Computed values

DFT (PBEsol) gives LaB$_{12}$Ge (P4/mmm, No. 123) a formation energy of -0.10 eV per atom.
SevenNet-0 (machine-learned potential) gives Cd₃SSeTe (P3m1) (with the lattice vectors of Hg₃SSeTe) a second-order elastic constant C$_{44}$ of 10.60 GPa, a Poisson's ratio (Voigt–Reuss–Hill average) of 0.347, a polycrystalline P-wave velocity of 3.166 km/s, a transverse sound velocity v$_t$ of the polycrystalline aggregate of 1.533 km/s and a Debye temperature derived from elastic moduli of 162.3 K.
PBEsol+SOC gives Al$_2$Ru (Fm$\bar{3}$m, No. 225) a theoretical band-gap energy of 0.00 eV. In experiments on Al2Ru (Fddd), the band gap is 0.3 eV (polycrystal, 95% dense, Arrhenius fit of resistivity above 500 K).
DFT (PBEsol) predicts that FeCo$_2$Ni (Pmm2, No. 25) (constrained to the FeCo$_2$Pd lattice) has an electronic density of states near the Fermi level (within about 0.2 eV) of 1.028 states/eV per atom, a mean Fermi velocity ⟨v$_F$⟩ of 2.400 10⁵ m/s, a spin polarization around the Fermi energy of -70.48 % and a maximum atom-resolved spin moment of 2.632 Bohr magnetons.
HSE06@PBE predicts that GeSi3O8 (C2/m) has a theoretical band-gap energy of 5.92 eV.
DFT (PBEsol) gives MnFePd$_6$ (P4/mmm, No. 123) (biaxially strained by +0.75% in the (001) plane) an out-of-plane strain normal to (001) of -0.949 %.
WC predicts that LaRhGe$_3$ (I4mm, No. 107) has a theoretical band-gap energy of 0.00 eV. Experimentally, LaRhGe3 (I4mm) has a band gap of 0 eV (a metal, no gap).
SCAN predicts that BiAsSe4 (Cm) has an electronic density of states near the Fermi level (within about 0.2 eV) of 0.473 states/eV per atom.
DFT (PBEsol) gives La$_2$NiTi$_3$O$_{10}$ (I$\bar{4}$m2, No. 119) (biaxially strained by -1.5% in the (110) plane) a theoretical band-gap energy of 0.00 eV.
optB88-vdW predicts that iron thiophosphate (FePS$_3$) (C2/m, No. 12) (biaxially strained by -2.4% in the (001) plane) (remark: not the ground state) has a magnetic moment per atom of 0.00 μB/atom.
WC predicts that Ag$_3$BrI$_2$ (P$\bar{3}$m1, No. 164) has a formation energy of -0.36 eV per atom.
DFT (PBE) predicts that ordered LiTa$_{0.5}$Nb$_{0.5}$O$_3$ (R3, No. 146) (biaxially strained by +2% in the (0001) plane) has a theoretical band-gap energy of 3.47 eV.